We ran DFT-r2SCAN on a neutral missing W atom (v_W) (next to 4 Ta and 4 W) in Ta2W3 (R-3m) (cell size N_atoms = 35) and found that its density of states within about 0.4 eV of the Fermi energy is 0.543 states/eV per atom.

When the (001) CaPt4Ge2 surface (P4_2/mnm) (film 3.9 angstroms in thickness) is calculated with DFT-PBEsol, the density of states within about 0.2 eV of the Fermi energy is 0.581 states/eV per atom.

We ran LAK on Mn4Rh3AuSb4 (P-43m) and found that its total magnetic moment per atom is 1.32 Bohr magnetons per atom.

When the (11-20) FeCo3Pd2 surface (P3m1) (film 6.5 angstroms in thickness) is calculated with DFT-HSE06, the density of states within about 0.2 eV of the Fermi energy is 0.257 states/eV per atom, the spin polarisation of the electronic states near the Fermi level is -12.51 % and the highest spin magnetic moment among all atomic sites is 3.327 μ_B.

When the (111) body-centered cubic V surface (film 7.7 angstroms in thickness) is calculated with HSE12 (remark: doubtful: it includes the strain energy of another functional's geometry), the surface formation energy is 2.83 J/m^2. In the lab, V (bcc, Im-3m) shows a mean surface energy of 2.5 J/m².

We ran DFT-r2SCAN on a (10-10)-oriented film of Pd2Ga2Al (thickness ≈ 11 Å, indices referred to the ordered cell, Tl substituted for the outermost Ga) and found that its density of states within about 0.2 eV of the Fermi energy is 0.383 states/eV per atom.

We ran DFT-PBEsol on an Ag-for-Mg substitution (Ag_Mg) in MgZrRh (P4/nmm) (substituted fraction x = 1/18) and found that its ΔE_sub is 0.38 eV.

We ran PET-OMAD-S (machine-learned potential) on Be2Cu4SiGeSe8 (Imm2) and found that its V/N is 19.7 Å3/atom.

When the (110) HfZr2NbN4 surface (P4/mmm) (film 4.5 angstroms in thickness) is calculated with DFT-HSE06, the calculated bandgap is 0.00 eV.

When MgV2O4 (I4_1/amd) is calculated with BEEF-vdW (remark: not the ground state), the density of states within about 0.4 eV of the Fermi energy is 0.591 states/eV per atom, the spin polarisation of the electronic states near the Fermi level is 90.41 % and the highest spin magnetic moment among all atomic sites is 1.826 μ_B. Experiment gives it an ordered moment of 0.7 μB (for V, neutron diffraction).

When the (11-20) Ti2GaC MAX phase surface (P6_3/mmc) (film 6.1 angstroms in thickness) is calculated with AM05, the vacuum work function is 2.72 eV.

When a neutral In-on-Ni antisite (In_Ni) (site 3 of 3) in Ni5Zn4In (P4/mmm) (cell size N_atoms = 40) is calculated with DFT-r2SCAN, the average outward breathing displacement of the defect's nearest neighbours is 0.104 angstrom and the largest atomic shift in the host crystal is 0.261 angstrom.